When beta-silicon carbide is calculated with TPSS, the calculated band gap is 1.48 eV. Measurements on it find a band gap of 2.39 eV (cubic, 300 K).

We ran PET-MAD-S 1.6 (machine-learned potential) on Mg3SSe2 [Immm, no. 71] (under 5 GPa) and found that its mean κ_lat (T = 300 K) is 10.50 W/m-K and its lattice thermal conductivity (κ_xx + κ_yy + κ_zz)/3 at room temperature with one isotope per element is 10.81 W/m-K.

When YAgTe2 [P-3m1, no. 164] is calculated with HSE, the θ_D from the mean sound velocity is 181.1 K.

When Ga2SiTe [I-42d, no. 122] (+2% strain along the [001] axis, no transverse cell relaxation) is calculated with r²SCAN, the lowest ω_opt(Γ) (< 0 if imaginary) is 66.49 1/cm.

We ran LDA (VWN) on Ir7Cd [Fm-3m] (on the lattice of Ir7In) (remark: doubtful) and found that its electronic density of states near the Fermi level (within about 0.2 eV) is 0.824 states/eV per atom.

When ordered Cd0.5Zn0.5Se0.75Te0.25 [Cm, no. 8] is calculated with HSEsol, the calculated direct band gap is 1.649 eV and the directional harmonic mean hole mass ⟨1/m_h*⟩⁻¹ is 0.260 m₀.

When low cristobalite (silica) is calculated with MACE-MPA-0 (machine-learned potential), the V/N is 15.5 Å3/atom. Experimentally, it has a volume of 14.27 Å³/atom (diffraction).

When omega-titanium ([0001] axis strained uniaxially by -1.5%) is calculated with GGA-PBEsol, the lowest ω_opt(Γ) (< 0 if imaginary) is 147.4 1/cm.

We ran PBEsol+U on ZnIn2SeS3 [Cm, no. 8] and found that its directional harmonic mean hole mass ⟨1/m_h*⟩⁻¹ is 0.394 m₀.

We ran B3PW91 on GeGaSbSe [P3m1, no. 156] and found that its calculated band gap is 1.06 eV.

We ran revTPSS on SrAlO3 [Pm-3m, no. 221] (sheared by +4.5% between the [110] and [001] axes) and found that its electronic density of states near the Fermi level (within about 0.2 eV) is 0.698 states/eV per atom, its E_strain is 5.342 meV/atom and its shearing stress is 3.571 GPa.

When orthorhombic platinum silicide (+3% (100) biaxial strain) is calculated with mBEEF, the V/N is 15.1 Å3/atom. As measured, unstrained PtSi (Pnma) has a volume of 14.79 Å³/atom (diffraction).

We ran PET-OMat-S (machine-learned potential) on W3Si4 [I4/mmm, no. 139] and found that its E_f is -0.30 eV per atom.

We ran optB88-vdW on Sn3Ge8Si [P3m1, no. 156] and found that its lowest ω_opt(Γ) (< 0 if imaginary) is 30.75 1/cm.

We ran GGA-PBEsol on CsIn4Cl5 [I4/m] (remark: without LO-TO splitting) and found that its ω_max(Γ) is 167 1/cm.

We ran r²SCAN on L12 TaCo3 [Pm-3m] (-0.75% biaxial strain in the (001) plane) (remark: without LO-TO splitting) and found that its ω_max(Γ) is 283 1/cm.

We ran PET-OMAD-S (machine-learned potential) on Sc2AlN3 [Pmmn, no. 59] (remark: without LO-TO splitting) and found that its ω_max(Γ) is 710 1/cm.

When Cs2AuBr [P4/mmm, no. 123] (in the Cs2AuCl lattice) is calculated with HSE, the lowest ω_opt(Γ) (< 0 if imaginary) is 42.04 1/cm.

When lithium hexafluorostannate (Li2SnF6) [P-31m, no. 162] is calculated with sX-LDA, the V/N is 9.7 Å3/atom.

When rocksalt gallium nitride [Fm-3m, no. 225] (+2% strain along the [001] axis, no transverse cell relaxation) is calculated with HSE, the calculated direct band gap is 3.699 eV. Measurements on unstrained GaN (P63mc) find a band gap of 3.34 eV.

We ran B3LYP on HfGeO4 [C2221] and found that its calculated band gap is 6.44 eV.

When Hf2Ta2C3N [Pmmm, no. 47] is calculated with HSE, the electronic density of states near the Fermi level (within about 0.2 eV) is 0.184 states/eV per atom.

We ran r²SCAN+D3(BJ) on Ca2Cd3Se4Te [Cm, no. 8] ([100] axis strained uniaxially by +0.75%) and found that its calculated band gap is 1.03 eV.

When Ag3Ga [Pm-3m] is calculated with LDA, the lowest ω_opt(Γ) (< 0 if imaginary) is 93.33 1/cm.